- Cu2InGaS4 (I-42m): PET-OMAD-S (machine-learned potential) single-crystal elastic constant C44 39.45 GPa, isotropic Poisson ratio (VRH) 0.342, speed of sound (longitudinal, polycrystalline) 4.944 km/s, polycrystalline transverse sound velocity 2.423 km/s, Debye temperature derived from elastic moduli 301.2 K
- Zr3Co2Cu (No. 123): MACE-MPA-0 (machine-learned potential) single-crystal elastic constant C44 23.08 GPa, isotropic Poisson ratio (VRH) 0.394, speed of sound (longitudinal, polycrystalline) 4.546 km/s, polycrystalline transverse sound velocity 1.902 km/s, Debye temperature derived from elastic moduli 250.6 K
- Ni7Co (No. 166), lattice fixed to that of Mn7Co: DFT (r2SCAN) (remark: doubtful: a control may not isolate what it is meant to, or may not be quite as described) single-crystal elastic constant C44 13.03 GPa, maximum site-projected spin moment 2.187 Bohr magnetons
- Ca2Ir4GaSi3 (P-4m2): SevenNet-l3i5 (machine-learned potential) single-crystal elastic constant C44 32.92 GPa, isotropic Poisson ratio (VRH) 0.393, speed of sound (longitudinal, polycrystalline) 4.678 km/s, polycrystalline transverse sound velocity 1.965 km/s, Debye temperature derived from elastic moduli 255.3 K
- MgCd4S3Se2 (R3m): PET-OMAD-S (machine-learned potential) single-crystal elastic constant C44 12.03 GPa, isotropic Poisson ratio (VRH) 0.377, speed of sound (longitudinal, polycrystalline) 3.975 km/s, polycrystalline transverse sound velocity 1.769 km/s, Debye temperature derived from elastic moduli 201.5 K
- CoTiAl6 (No. 187): MACE-MPA-0 (machine-learned potential) single-crystal elastic constant C44 54.69 GPa, isotropic Poisson ratio (VRH) 0.312, speed of sound (longitudinal, polycrystalline) 7.214 km/s, polycrystalline transverse sound velocity 3.773 km/s, Debye temperature derived from elastic moduli 504.1 K
- FeCo4Pd (No. 191): EAM (force field) single-crystal elastic constant C44 23.18 GPa, isotropic Poisson ratio (VRH) 0.369, speed of sound (longitudinal, polycrystalline) 5.108 km/s, polycrystalline transverse sound velocity 2.323 km/s, Debye temperature derived from elastic moduli 340.8 K
- Pt5Li (P4/mmm), on the lattice of Pt5Cu: PET-OMat-S (machine-learned potential) single-crystal elastic constant C44 66.08 GPa, isotropic Poisson ratio (VRH) 0.327, speed of sound (longitudinal, polycrystalline) 3.139 km/s, polycrystalline transverse sound velocity 1.593 km/s, Debye temperature derived from elastic moduli 215.6 K
- Mg2Mn2S3Te (No. 160): DFT-PBEsol single-crystal elastic constant C44 10.60 GPa, maximum site-projected spin moment 4.329 Bohr magnetons, isotropic Poisson ratio (VRH) 0.378, speed of sound (longitudinal, polycrystalline) 4.728 km/s, polycrystalline transverse sound velocity 2.094 km/s, Debye temperature derived from elastic moduli 243.3 K
- LiLuNiGe (F-43m): DFT-PBEsol single-crystal elastic constant C44 69.47 GPa, isotropic Poisson ratio (VRH) 0.258, speed of sound (longitudinal, polycrystalline) 4.554 km/s, polycrystalline transverse sound velocity 2.601 km/s, Debye temperature derived from elastic moduli 353.3 K
- TaMoN2 (P-6m2): PET-OMat-S (machine-learned potential) single-crystal elastic constant C44 160.9 GPa, isotropic Poisson ratio (VRH) 0.279, speed of sound (longitudinal, polycrystalline) 7.062 km/s, polycrystalline transverse sound velocity 3.911 km/s, Debye temperature derived from elastic moduli 591.3 K
- Ba5Sn (No. 123), lattice fixed to that of Ba5Ga: PET-OMat-S (machine-learned potential) single-crystal elastic constant C44 9.11 GPa, isotropic Poisson ratio (VRH) 0.230, speed of sound (longitudinal, polycrystalline) 2.277 km/s, polycrystalline transverse sound velocity 1.348 km/s, Debye temperature derived from elastic moduli 118.0 K
- GdTlS2 (No. 166): MACE-MPA-0 (machine-learned potential) single-crystal elastic constant C44 20.31 GPa, isotropic Poisson ratio (VRH) 0.263, speed of sound (longitudinal, polycrystalline) 3.269 km/s, polycrystalline transverse sound velocity 1.853 km/s, Debye temperature derived from elastic moduli 204.4 K
- PuBi (No. 225): DFT-PBEsol single-crystal elastic constant C44 11.82 GPa, maximum site-projected spin moment 5.071 Bohr magnetons, isotropic Poisson ratio (VRH) 0.291, speed of sound (longitudinal, polycrystalline) 2.815 km/s, polycrystalline transverse sound velocity 1.529 km/s, Debye temperature derived from elastic moduli 161.7 K; vs observed: ordered moment 0.5 μB (for Pu)
- Hg3Mn4S3Te4 (R3m): PET-OMat-S (machine-learned potential) single-crystal elastic constant C44 11.43 GPa, isotropic Poisson ratio (VRH) 0.359, speed of sound (longitudinal, polycrystalline) 3.102 km/s, polycrystalline transverse sound velocity 1.457 km/s, Debye temperature derived from elastic moduli 157.9 K
- LiSr2AgO4 (No. 123): SevenNet-l3i5 (machine-learned potential) single-crystal elastic constant C44 27.28 GPa, isotropic Poisson ratio (VRH) 0.271, speed of sound (longitudinal, polycrystalline) 5.016 km/s, polycrystalline transverse sound velocity 2.813 km/s, Debye temperature derived from elastic moduli 383.1 K